Computed values

MoZnN2 [P63mc]
functional: r²SCANh, of the electrons alone, at long wavelengths
birefringence Δn: 0.630
refraction index: 3.491

Ag2BeSnSe4 [I-42m]
functional: r²SCAN+rVV10
lattice thermal conductivity along the most conductive direction at room temperature (BTE, r2SCAN): 1.05 W/(m K)

Zn2Cu4Y [I4/mmm], (312) surface plane
functional: r2SCAN
surface formation energy: 1.50 J m⁻²

CrAl7Bi4O18 [P2]
functional: HSE06
theoretical Eg (direct): 3.73 eV

Zn3Mo2O11Te [C2/m]
functional: r²SCAN+U
volume: 12.5 Å³/atom

CsCu5S3 [Pmma]
functional: HSE06 with spin-orbit coupling, on the junction's k-mesh
theoretical band gap of the junction material with spin-orbit coupling: 1.23 eV

ordered ZnTe0.125Se0.875 [F-43m]
functional: phonons at Γ and the response to a field (r²SCAN)
static dielectric constant used in AMSET: 9.7
effective energy of the polar optical phonons: 30 meV

CrNaGe2O6 pyroxene, temperature: 300, mass of: Na, mass: 7.0
functional: Boltzmann equation in r²SCAN+U, with Na's mass set to 7
remark: without scattering by spins
directionally averaged κL at room temperature from the r2SCAN+U phonon BTE with one element's mass altered: 6.28 W/(m K)
largest principal value of the r2SCAN+U BTE lattice thermal conductivity tensor at room temperature after mass substitution on one element: 7.90 W/(m K)
smallest principal value of the lattice thermal conductivity tensor at room temperature from the Boltzmann transport equation with r²SCAN+U and a modified mass for one element: 5.41 W/(m K)
ratio of highest to lowest directional lattice thermal conductivity at room temperature from the Boltzmann transport equation with r2SCAN+U and a modified atomic mass for one element: 1.46
average isotopically pure lattice thermal conductivity at room temperature (BTE, r2SCAN+U, atomic mass of one element modified): 6.33 W/(m K)
a-axis lattice thermal conductivity at room temperature (BTE, r2SCAN+U, atomic mass of one element modified): 5.59 W/(m K)

CdCuAgGeSe4 [I-4], temperature: 300
functional: HSE06
lattice contribution to the thermal conductivity at room temperature, maximum over all directions (Boltzmann transport, HSE06): 1.80 W/(m K)
average isotopically pure lattice thermal conductivity at room temperature (BTE, HSE06): 1.71 W/(m K)
τ_4ph⁻¹/τ_tot⁻¹ for heat-carrying phonons at room temperature (HSE06, Boltzmann equation): 21.4 %
phonon mean free path at 50% cumulative lattice thermal conductivity at room temperature (BTE, HSE06): 74.3 nm
HSE06 lattice thermal conductivity in the a direction at room temperature from the phonon BTE: 1.80 W/(m K)
lattice thermal conductivity along the b axis at room temperature from the Boltzmann transport equation with HSE06: 1.80 W/(m K)

AgGaSnS4 [I-4], (001) surface
functional: r²SCAN+rVV10
remark: may be polar
surface formation energy: 0.66 J m⁻²

CoGe2 (cobalt digermanide) [Cmce], (210) surface plane, NM calculation
functional: PBEsol
WF: 4.73 eV

LaTeF [P63/mmc], (10-10) surface plane
functional: r2SCAN
ionisation energy: 4.70 eV

Hf(CN2)2 (hafnium carbodiimide) [Pbcn]
functional: r2SCAN
volume: 16.1 Å³/atom

ordered Cd0.5Zn0.5Te [P-4m2]
functional: r²SCAN+rVV10
BTE-calculated LTC along the a axis at room temperature using r2SCAN: 5.93 W/(m K)
phonon thermal conductivity along b at room temperature from r²SCAN Boltzmann transport calculations: 5.93 W/(m K)
c-axis κ_lat at room temperature from first-principles Boltzmann transport (r²SCAN): 5.11 W/(m K)
phonon mean free path at 50% cumulative lattice thermal conductivity at room temperature (BTE, r2SCAN): 92.6 nm
isotope-pure κph at room temperature, averaged over directions (BTE, r2SCAN): 5.77 W/(m K)
4ph scattering rate Γ_4ph normalised by the total rate for heat-carrying modes at room temperature (BTE with r2SCAN force constants): 24.0 %
measured: Cd0.5Zn0.5Te (alloy, F-43m): thermal conductivity = 2.473 W/(m K) (295 K, photopyroelectric diffusivity and effusivity)

Ba2NiWO6 [Fm-3m]
functional: HSE06
phonon mean free path at 50% cumulative lattice thermal conductivity at room temperature (BTE, HSE06): 22.3 nm
τ_4ph⁻¹/τ_tot⁻¹ for heat-carrying phonons at room temperature (HSE06, Boltzmann equation): 7.9 %

Pt8Pd [I4/mmm], (100) surface plane
functional: r2SCAN
WF: 5.34 eV

PaRb2F7 [C2/c]
functional: r²SCAN+rVV10
net spin moment: 0.00 μ_B/atom

Ti2HfSb [P42/mmc]
functional: r2SCAN
remark: the magnetic order is undecided
site magnetic moment (max.): 0.72 μB
Js: 0.35 T
modulus of the electron spin polarization P(EF): 1 %
E(lowest non-FM order) − E(FM): 0.0 meV per magnetic atom

ZnNi2Ca2 [Immm]
functional: r2SCAN
theoretical Eg: 0.00 eV

Zn2SeS [R3m]
functional: r2SCAN
net spin moment: 0.00 μ_B/atom

InBiS3 [P21/m], (10-1) surface plane
functional: r²SCAN+rVV10
surface formation energy: 0.44 J m⁻²

Ti2HfN [C2/m], spin-orbit: if heavy
functional: the bands' velocities (r²SCAN, with PBEsol's spin-orbit correction)
r2SCAN plasma frequency: 2.51 eV

chalcopyrite magnesium germanium diarsenide
functional: Boltzmann equation in r²SCAN+rVV10
r2SCAN BTE coherent share of κ_lat at room temperature: 1.03 %
anisotropy factor κ_lat(max)/κ_lat(min) at room temperature from the BTE with the r2SCAN meta-GGA: 1.12
worst-direction phonon thermal conductivity kph at room temperature (Boltzmann transport, r2SCAN): 14.29 W/(m K)
mean phonon Γ/ω at room temperature (r2SCAN BTE): 0.64 %
average κ_lat (r2SCAN+vdW, 300 K): 14.8 W/(m K)

Nb3TiC4 [Cmmm]
functional: r2SCAN
volume: 11.0 Å³/atom